Nb₂TiB₂ [P4/mbm, No. 127] by r²SCAN -> average volume per atom 12.3 Å^3/atom
CoMnCaAs₂ [Cm, No. 8] by r²SCAN -> elastic constant C46 -2.4 GPa
trichromium dicarbide (Cr₃C₂) [Cmcm, No. 63] by r²SCAN -> K0 237 GPa; vs experiment: Cr3C2 (Pnma): bulk modulus = 292 GPa (powder, synchrotron XRD in a diamond anvil cell to 44.5 GPa)
Zr2VAu [P4/mmm] by r²SCAN -> ε′(633 nm) 2.2, imaginary part of the dielectric constant at a wavelength of 633 nm 23
Hf₄N₃ [C2/m, No. 12] by r²SCAN -> shortest Hf–N bond length 2.22 Å
TaK₃PoSe₃ [R3m, No. 160] by r²SCAN+rVV10 -> conduction-band effective mass parallel to the ab plane 1.9 m_e, electron effective mass along the c axis 0.89 m_e
H₆O₂UF₆ [C2/m, No. 12] by HSE06 -> calculated band-gap energy 3.70 eV
Ga₁₇In₂ [R3̄m, No. 166] by r²SCAN -> average imaginary part of the interband relative permittivity (800–2500 nm) 127
SnAl₂Y₂ [P4/mbm, No. 127] by r²SCAN -> heat of formation -0.58 eV per atom
CsAlSe₂O₈ [P3̄, No. 147] by r²SCAN -> conduction-band effective mass parallel to the ab plane 0.59 m_e, electron effective mass along the c axis 0.85 m_e
Al₄ScLa [R3̄m, No. 166] by r²SCAN -> La 5d PDOS at EF (states/eV/La atom) 0.89, La 4f PDOS at EF (states/eV/La atom) 0.089, Sc 3d PDOS at EF (states/eV/Sc atom) 1.22, Al 3p PDOS at EF (states/eV/Al atom) 0.35
PaGeO₄Cl [C2/m, No. 12] by r²SCAN -> per-atom electron population of the occupied Pa(6d) states 1.6, Pa 6d-band center vs. VBM (occupied states) -3.31 eV, per-atom electron population of the occupied Pa(5f) states 1.4, Pa 5f-band center vs. VBM (occupied states) -2.09 eV, per-atom electron population of the occupied Ge(4s) states 0.6, Ge 4s-band center vs. VBM (occupied states) -8.01 eV